Calculated properties

When orthorhombic barium zirconium selenide [Pnma] is calculated with r2SCAN meta-GGA, the E_f is -2.0 eV/atom.
When trigonal AlBNP [P3m1] is calculated with r2SCAN meta-GGA, the calculated band-gap energy is 1.6 eV.
We ran MACE-MPA-0 (machine-learned potential) on trigonal InGaNAs [P3m1] and found that its wavenumber of the lowest-lying optical phonon at the Brillouin zone centre (negative if imaginary) is 44.98 cm-1.
We ran revPBE on a 2D sheet of HfSnSeS3 (+1.6% uniaxial strain in its plane, at right angles to a shortest lattice vector) and found that its conduction-band effective mass is 0.36 m₀.
We ran CHGNet 0.3.0 (machine-learned potential) on Pb2SnTiO6 [P4/mmm] (at 12 GPa) and found that its atomic volume is 12 Å³ per atom.
We ran RPBE on monoclinic ordered CuGaS0.5Se1.5 [C2] (remark: doubtful: it includes the strain energy of another functional's geometry) and found that its E_f is -0.5 eV/atom.
When hexagonal NbW2MoSe8 [P-6m2] (-4.5% biaxial strain in the (0001) plane) is calculated with PBE+D3(BJ), the strain perpendicular to the (0001) plane is 2.084 %.
When tetragonal CoCuAl2 [P4/mmm] is calculated with PET-OMat-S (machine-learned potential), the E_f is -0.4 eV/atom.
When cubic lithium zinc phosphide [F-43m] (-1% biaxial strain in the (001) plane) is calculated with GW (G0W0@PBE), the calculated Eg^dir is 2.289 eV.
We ran PET-MAD-S 1.6 (machine-learned potential) on rhombohedral ordered ZnS0.5Se0.5 [R3m] and found that its energy relative to the P-4m2 ordering is 2.640 meV per atom.
We ran GGA-PBEsol on Sr2HfSnO6 [P4/mmm] (at 2.5 GPa) and found that its calculated Eg^dir is 3.211 eV.
We ran GGA-PBEsol on monoclinic NiPd5Ge2Si [Pm] and found that its electronic density of states near the Fermi level (within about 0.2 eV) is 0.246 states/eV per atom.
We ran GGA-PBEsol on orthorhombic ordered RbTa0.5Nb0.5O3 [Pmm2] (at 10 GPa) (remark: doubtful) and found that its reciprocal of the direction-averaged inverse hole effective mass is 1.363 m₀.
We ran GGA-PBEsol on rhombohedral MgTc4O8 [R-3m] and found that its E_f is -1.5 eV/atom.
When rhombohedral SnSi4CGe4 [R3m] (at 9 GPa) is calculated with GGA-PBE, the electronic density of states near the Fermi level (within about 0.2 eV) is 0.114 states/eV per atom.
When monoclinic ordered Ge0.5Si2.5N4 [Pm] (+0.8% uniaxial strain along [100]) is calculated with CHGNet 0.3.0 (machine-learned potential), the atomic volume is 11 Å³ per atom.
We ran MS2 on a sheet of KGaSSe and found that its electronic density of states near the Fermi level (within about 0.2 eV) is 1.349 states/eV per atom.
When a sheet of GaSe (+1% biaxial strain in its plane) is calculated with DFT-LDA, the conduction band minimum below the vacuum level is 4.1 eV.
When orthorhombic Sc2BN3 [Immm] is calculated with GW (G0W0@PBE), the calculated band-gap energy is 1.1 eV.
When rhombohedral InBSb2 [R3m] is calculated with optB88-vdW, the K0 is 48 GPa.
When monoclinic Ti3TaO8 [P2/m] is calculated with DFT-LDA, the calculated band-gap energy is 0.0 eV.
When a 2D sheet of carbon (+0.5% uniaxial strain in its plane, at right angles to a shortest lattice vector) is calculated with PW91 (remark: doubtful: the k-mesh, or the interpolation on it, may be too coarse), the total energy per atom referenced to zero strain is 0.251 meV per atom and the 2D uniaxial stress σ (positive in tension) is 1.200 N/m.
When trigonal ZrSnS3Se [P3m1] is calculated with rVV10, the elastic modulus C33 is 38.33 GPa and the elastic modulus C44 is 7.68 GPa.
When rhombohedral Pb4Sn3S5Se2 [R3m] is calculated with LAK (remark: doubtful), the reciprocal of the direction-averaged inverse hole effective mass is 0.132 m₀.
When LiAgH2 [I41/amd] is calculated with PET-MAD-S 1.6 (machine-learned potential) (remark: doubtful: it relaxed to a cell whose proportions differ from the given one's by over 8%), the atomic volume is 9 Å³ per atom.
When 2H-carborundum is calculated with GGA-PBEsol (remark: doubtful: it includes the strain energy of another functional's geometry), the E_f is -0.3 eV/atom. Experimentally, SiC (phase not stated) has a formation enthalpy of -15 kcal/mol (298 K).
We ran PBE+D3(BJ) on rhombohedral ordered GaTe0.5Se0.5 [R3m] (+0.75% uniaxial strain along [1-100]) (remark: without LO-TO splitting) and found that its top zone-centre optical mode is 286 cm-1.
When monoclinic PbGe3Si2N8 [Pm] (-2.4% uniaxial strain along [010]) is calculated with PW91, the conduction-band effective mass is 0.35 m₀.
We ran DFT-LDA on orthorhombic FeCoNi [Imm2] (+1% uniaxial strain along [010]) and found that its net magnetization is 1.6 μB per atom. When unstrained Fe0.333Co0.333Ni0.333 (alloy, Fm-3m) is measured, the saturation moment per atom is 1.702 μB (5 K, SQUID magnetometry).
When MgZnO2 [P4/mmm] is calculated with DFT-LDA, the calculated Eg^dir is 3.160 eV. In the lab, MgZnO2 (alloy, P63mc) shows a band gap of 4.5 eV (film).
We ran GGA-PBE on a 2D sheet of BiSbTe3 and found that its calculated Eg^dir is 1.037 eV.
We ran MACE-MPA-0 (machine-learned potential) on orthorhombic ordered CdSe0.5S0.5 [Pmn21] (+1.5% biaxial strain in the (001) plane) and found that its atomic volume is 28 Å³ per atom.